Calculated properties

With rev-vdW-DF2, we obtain for Cr4OS3I4 (space group Pmm2) a largest spin moment on one atom of 3.000 μB.

Calculations on PbGe (space group F-43m) (at a pressure of 4.5 GPa) with DFT (PBE) yield a density of states at the Fermi level of 0.147 states/eV per atom.

Calculations on In2NP (space group P-6m2) with PBE+rVV10L yield a mean Fermi velocity of 2.284 10⁵ m/s.

Calculations on CeAuSn (space group P6_3mc) (+2% uniaxial deformation along [0001]) with MS2 yield a net moment of 0.33 μB/atom.

With DFT (PBE), we obtain for WTiO4 (space group Cmmm) a bulk modulus of 238 GPa.

With r2SCAN meta-GGA, we obtain for BaPbO3 (space group Imma) a longest distance from Pb to its first shell of neighbours of 2.177 Å.

Calculations on ilmenite-type lithium metaarsenate with r2SCAN meta-GGA yield a computed smallest direct gap of 4.660 eV.

With DFT (PBE), we obtain for TiO2 (space group Pnma) a longest distance from Ti to its first shell of neighbours of 1.994 Å.

With WC, we obtain for ZrWN2 (space group P-6m2) a density of states within about 0.2 eV of the Fermi level of 0.373 states/eV per atom and a mean Fermi velocity of 6.436 10⁵ m/s.

With DFT (PBEsol), we obtain for Hf2WVO8 (space group Cmmm) a volume of 11.7 Å³/atom.

With DFT (PBEsol), we obtain for Co3NiSi4 (space group R3) a volume of 10.7 Å³/atom.

With DFT (PBE), we obtain for In5Al2P4As3 (space group R3m) a volume of 26.0 Å³/atom.

With PBE+rVV10L, we obtain for Cu6PtNi (space group P4/mmm) an energy of formation of -0.06 eV/atom.

Calculations on δ-vanadium mononitride with PET-OMat-S (machine-learned potential) yield a shear modulus (Hill average) of 148.3 GPa, a Young's modulus (Hill average) of 378.8 GPa, an elastic constant C11 of 572.7 GPa, an elastic constant C12 of 137.8 GPa, an elastic constant C44 of 114.3 GPa and a Poisson's ratio (Hill average) of 0.277. As measured, it has a shear modulus of 159 GPa (isotropic average) and a Young's modulus of 380 GPa (cubic, 298 K). As measured, VN (Fm-3m) has a C11 of 533 GPa (film, line-focus acoustic microscopy), a C12 of 135 GPa (film, line-focus acoustic microscopy) and a Poisson's ratio of 0.256 (film, VRH average of measured elastic constants). As measured, VN (cubic, Fm-3m) has a C44 of 138 GPa (epitaxial single-crystal film on MgO(001), 1.2 um thick, SAW velocity directional variation).

Calculations on WMoO6 (space group P2_1) ((001) biaxial strain, ε∥ = +2%, ε⊥ = 0) with DFT (PBE) yield a computed smallest direct gap of 1.318 eV.

Calculations on ScBi2FeO6 (space group R3) with r2SCAN meta-GGA (remark: doubtful: it includes the strain energy of another functional's geometry) yield an energy of formation of -2.04 eV/atom.

Calculations on Li2HOI (space group Pnma) with DFT (PBE) yield a static permittivity of 5.0.

Calculations on NbWAl6 (space group P4/mmm) with PET-OMat-S (machine-learned potential) yield a lowest optical phonon at the zone centre (negative if imaginary) of 114.4 cm⁻¹.

Calculations on Ga3AlO6 (space group Cm) ((100) biaxial strain, ε = -0.5%) with DFT (PBE) yield a lattice constant a of 12.37 Å, a lattice constant b of 3.025 Å, a lattice constant c of 5.809 Å, a density of 5.226 g/cm³, a mean distance to the nearest neighbour of 1.877 Å and a shortest distance from O to its first shell of neighbours of 1.852 Å.

With PET-MAD-S 1.6 (machine-learned potential), we obtain for AlInGa6Sb8 (space group F-43m) (at a pressure of 1.5 GPa) a volume of 28.9 Å³/atom.

With DFT (PBE), we obtain for MgZnSiGeO6 (space group R3) a lattice constant a of 4.910 Å, a lattice constant c of 13.90 Å, a density of 4.915 g/cm³, a mean distance to the nearest neighbour of 1.864 Å, a shortest distance from Ge to its first shell of neighbours of 1.879 Å and a longest distance from Ge to its first shell of neighbours of 1.971 Å.

Calculations on Ru2FeSi (space group Fm-3m) with SevenNet-l3i5 (machine-learned potential) yield a volume of 12.9 Å³/atom.

Calculations on FeNiBi2 (space group Cmmm) (+2.4% uniaxial strain along [100]) with DFT (PBEsol) yield a lattice constant a of 5.523 Å, a lattice constant b of 9.677 Å, a lattice constant c of 8.840 Å, a density of 11.23 g/cm³, a mean distance to the nearest neighbour of 2.729 Å and a shortest distance from Ni to its first shell of neighbours of 2.714 Å.

Calculations on W3Mo2N5 (space group Cm) ((100) biaxial strain, ε = +1%) with r2SCAN meta-GGA yield a longest distance from N to its first shell of neighbours of 2.305 Å and a strain normal to the (100) plane of -0.874 %.